Compound; Symmetry; Case; Method; Remark; Result; expt.
Sr2FeH6; Fm-3m; -; TPSS; doubtful: it includes the strain energy of another functional's geometry; formation energy per atom -0.53 eV atom⁻¹; -
phenacite-type Ge3N4; -; neutral nitrogen self-interstitial (N_i), 28-atom cell, Ge-rich growth conditions; DFT-PBEsol; -; formation energy E_f 4.49 eV; -
HfO2; Pca21; -; HSE06@PBE; -; "calculated largest energy gap near the Fermi level 6.295 eV; calculated E_gap (HOMO-LUMO) 6.295 eV"; HfO2 (phase not stated): band gap = 5.5 eV (approximate)
cubic BAs; -; arsenic-site tellurium (Te_As), Te doping level: 6.25%; r2SCAN+rVV10; -; "calculated largest energy gap near the Fermi level 1.297 eV; calculated E_gap (HOMO-LUMO) 0.000 eV"; undoped BAs (F-43m): band gap = 1.8 eV (approximate value)
BaSrF4; R-3m; -; DFT-PBE; -; mean atomic volume 18.7 Å³ per atom; -
Re3WS4Se4; #187; -; optB88-vdW; -; magnetic moment per atom 0.00 μ_B/atom; -
HfZrSi2; #26; -; DFT-PBEsol; -; electronic density of states near the Fermi level (within about 0.2 eV) 0.252 states/eV per atom; -
Sc2InN3; #164; (10-10) slab, d_slab = 11.1 Å; RPBE; -; VBM depth below vacuum 3.28 eV; -
BaSi2; P6/mmm; Ge substituting for Si, 1 in 24; DFT-PBEsol; doubtful: the cells may differ in a second way, such as a distortion that only some of them made, so their differences needn't come from the stated change; "a 4.109 Å; lattice parameter c 5.026 Å; volumetric strain based on volume per atom 0.705 %"; -
Zr2InC MAX phase; P63/mmc; (11-20) surface, 8.3 Å film; DFT (LDA); doubtful: it includes the strain energy of another functional's geometry; surface energy per unit area 2.29 J/m²; -
α-Cr2O3; -; neutral chromium self-interstitial (Cr_i), 40 atoms per supercell; DFT-PBEsol; -; maximum host-atom displacement 0.190 Å; -
Bi2Sb2S3Te3; #8; -; PBEsol+D3(BJ); doubtful: the gap is so narrow that the bands may be crossed or inverted; calculated band gap 0.09 eV; -
TiTaSi4; #22; neutral tantalum monovacancy (V_Ta), vs. pure elements, 36 atoms/cell; DFT-r2SCAN; -; formation energy E_f 3.70 eV; -
orthorhombic-II ZrO2; -; -; optB88-vdW; -; calculated band gap 2.98 eV; ZrO2 (phase not stated): band gap = 5.8 eV (gate oxide)
LuF3; #164; (10-10) slab, d_slab = 13.2 Å; HSE06@PBE; -; electron affinity 1.55 eV; -
Al2O3; #148; oxygen-site nitrogen (N_O), 1 in every 24 substituted; PBE0@PBE; -; "calculated largest energy gap near the Fermi level 4.029 eV; calculated E_gap (HOMO-LUMO) 3.745 eV; total spin moment m_s of the cell 1 Bohr magnetons; max. atomic spin moment m_s 0.262 Bohr magnetons"; undoped Al2O3 (R-3c): band gap = 8.8 eV
MnC2O6; #14; -; LDA+U; -; magnetic moment per atom 0.33 μ_B/atom; -
In2Sb6Se6Te5S; -; ultrathin sheet; HSEsol; -; VBM depth below vacuum 5.67 eV; -
Pt2AuAg; C2/m; -; DFT-PBEsol; -; "electronic density of states near the Fermi level (within about 0.2 eV) 0.490 states/eV per atom; G_VRH 60.44 GPa; Young's modulus E in the Hill approximation 165.7 GPa; Voigt-Reuss-Hill Poisson ratio ν_VRH 0.371; polycrystalline longitudinal elastic wave velocity v_l 4.011 km s⁻¹; isotropic aggregate V_S 1.817 km s⁻¹"; -
zinc-blende GaN; #216; -; DFT-PBEsol; -; mean atomic volume 11.4 Å³ per atom; GaN (P63mc): volume = 11.52 Å³/atom (diffraction)
BiPbP12; #2; -; PBE+D3(BJ); -; calculated band gap 0.00 eV; -
LiSbTe2; #113; (100) slab, d_slab = 14.6 Å; DFT-r2SCAN; doubtful: it includes the strain energy of another functional's geometry; surface energy per unit area 0.15 J/m²; -
CoFe; #164; +1.5% biaxial strain in the (0001) plane; DFT-PBEsol; not the ground state; "a 2.485 Å; lattice parameter c 7.680 Å"; -
NiCuSe2S2; #10; (110) slab, d_slab = 8.7 Å; DFT-PBEsol; -; calculated band gap 0.00 eV; -